DFT results

1. MgHgZn₂O₄ (P3m1, No. 156): HSE calculated E_g 0.93 eV
2. beta-PbF₂: GW (G₀W₀@PBE) calculated minimum direct band gap 6.516 eV [expt.: band gap 5.0 eV (cubic)]
3. PbSiN₂ (P3m1, No. 156): HSE calculated E_g 1.35 eV
4. YSc₄In₂N₇ (R3m, No. 160): GGA-PBEsol unit cell dimension a 3.256 angstrom, c 54.98 angstrom, density ρ 5.885 g/cm3, average distance from each atom to its closest neighbor 2.271 angstrom, smallest first-neighbour distance of yttrium 2.338 angstrom, longest Y–neighbour distance in the first coordination sphere 2.363 angstrom
5. delta′-NbN (P6₃/mmc, No. 194), (0001)-plane biaxial strain: +2%: GGA-PBEsol atomic volume 10.7 Å^3/atom [expt.: unstrained NbN (P63/mmc): volume 10.55 Å³/atom (diffraction)]
6. CsPbBrCl₂ perovskite (P4/mmm, No. 123), (100)-plane biaxial strain: -3%, cell clamped out of plane: r²SCAN (remark: doubtful: the result may have an error that comes from the set-up or the analysis) electron band mass 0.23 m_0
7. InCuO (Cmme, No. 67): LDA unit cell dimension a 5.868 angstrom, b-axis length 8.543 angstrom, c 3.853 angstrom, density ρ 6.684 g/cm3, average distance from each atom to its closest neighbor 1.972 angstrom
8. HfZr₂TiO₈ (P2/m, No. 10), (001)-plane biaxial strain: +1%: r²SCAN unit cell dimension a 4.832 angstrom, b-axis length 3.217 angstrom, c 9.459 angstrom, density ρ 6.062 g/cm3, average distance from each atom to its closest neighbor 2.044 angstrom, smallest first-neighbour distance of hafnium 2.089 angstrom
9. Sn4S2SeTe (Pm), -1% biaxial strain in the (100) plane: rev-vdW-DF2 m_h* (harmonic average over directions) 0.521 m_0, E_strain 0.857 meV per atom, mean in-plane stress (negative in compression) -0.482 GPa
10. Hf₂Zr₅N₇ (C2/m, No. 12): PET-OMat-S (machine-learned potential) bulk modulus B 240 GPa
11. dreyerite (BiVO₄), external pressure of 12 GPa: GGA-PBEsol calculated minimum direct band gap 2.052 eV
12. HfTiV₂O₈ (Pm, No. 6), (010)-plane biaxial strain: +0.8%: GGA-PBEsol unit cell dimension a 6.068 angstrom, b-axis length 3.762 angstrom, c 8.992 angstrom, density ρ 3.691 g/cm3, average distance from each atom to its closest neighbor 1.827 angstrom, smallest first-neighbour distance of oxygen 1.713 angstrom
13. Bi3Se4 (R-3m), +1.6% uniaxial strain along [1-100], other dimensions held: PBE+D3(BJ) calculated E_g 0.00 eV
14. Ca₄ZnO₅ (I4/mmm, No. 139), +3% [001] uniaxial strain: rigid-ion Morse (force field) atomic volume 13.2 Å^3/atom
15. LaOCl (P4/nmm, No. 129): PBE+D3 atomic volume 19.5 Å^3/atom [expt.: volume 19.47 Å³/atom (293 K, diffraction)]
16. ordered Ge₀.₃₇₅Si₀.₆₂₅ (Amm2, No. 38): GGA-PBEsol E_form 0.01 eV atom⁻¹